We ran HSE12s on tetragonal HgSb₂ (space group I4₁22) and found that its theoretical bandgap energy is 0.0 eV. We ran r2SCAN0 on monoclinic BiGa₃Se₄Te₂ (space group Cm) (at the lattice parameters of BiSb₃Se₄Te₂) and found that its theoretical bandgap energy is 1.2 eV. When Li3PS4 (space group I-43m) is calculated with HSE, the theoretical bandgap energy is 2.9 eV. We ran WC on monoclinic HgCdSeTe (space group Pm) (uniaxial strain ∥ [001]: -0.8%) and found that its theoretical bandgap energy is 0.0 eV. When cubic SnAu₇ (space group Fm3̄m) is calculated with HSE12, the theoretical bandgap energy is 0.0 eV. We ran vdW-DF2 on orthorhombic Pd₆Ti₂ZrMg₃ (space group Immm) and found that its theoretical bandgap energy is 0.0 eV. When orthorhombic Hg₄PbSe₅ (space group Imm2) is calculated with HSE, the theoretical bandgap energy is 1.1 eV. When tetragonal Tl₄H₃F (space group I4/mmm) (at the lattice parameters of K₄H₃F) is calculated with HSE, the theoretical bandgap energy is 0.0 eV. We ran AM05 on TiTa2Cr (space group P4/mmm) and found that its theoretical bandgap energy is 0.0 eV. We ran HSE on orthorhombic CuRb₃I₂ (space group Immm) (+1.5% isotropic strain within the (001) plane) and found that its theoretical bandgap energy is 2.7 eV. When orthorhombic WTa₂CN₂ (space group Amm2) is calculated with SCAN, the theoretical bandgap energy is 0.0 eV. We ran r²SCAN on orthorhombic Al₆NbZr (space group Cmmm) and found that its theoretical bandgap energy is 0.0 eV. We ran HSE on cubic Cs₂RbAs (space group Fm3̄m) and found that its theoretical bandgap energy is 0.8 eV. We ran r2SCAN+SOC on cubic Li₃Au (space group Pm3̄m) and found that its theoretical bandgap energy is 0.0 eV. We ran MGGAC on cubic Li₂O (lithium oxide) (space group Fm3̄m) and found that its theoretical bandgap energy is 6.0 eV. Measurements on it find an optical gap of 6.6 eV (optical absorption). We ran r²SCAN on cubic GaMo₆Sb (space group Pm3̄) and found that its theoretical bandgap energy is 0.0 eV. When HfPt2S4Se2 (space group P-3m1) is calculated with HSE, the theoretical bandgap energy is 1.2 eV. When ZrTe2S6 (space group C2/m) (-3% biaxial strain in the (001) plane, other dimensions held) is calculated with r2SCAN0, the theoretical bandgap energy is 2.0 eV. We ran HSE on cubic Ca₄H₅F₃ (space group P4̄3m) and found that its theoretical bandgap energy is 4.6 eV. We ran RS-DDH+SOC on rhombohedral TiLi₂TeO₆ (space group R3) and found that its theoretical bandgap energy is 5.4 eV. When TiLi2TeO6 (Pnn2) is measured, the band gap is 3.67 eV. When trigonal Al₃CuAg₂ (space group P3m1) is calculated with LDA, the theoretical bandgap energy is 0.0 eV. When tetragonal RhPd₂Fe (space group I4̄m2) (under an applied pressure of 4 GPa) is calculated with WC, the theoretical bandgap energy is 0.0 eV. When Ag3CuCl4 (space group I-42m) (+3.6% biaxial strain in the (100) plane, other dimensions held) is calculated with HSE, the theoretical bandgap energy is 2.1 eV. We ran RS-DDH on monoclinic PbCaBa₂Se₄ (space group P2/m) and found that its theoretical bandgap energy is 3.0 eV.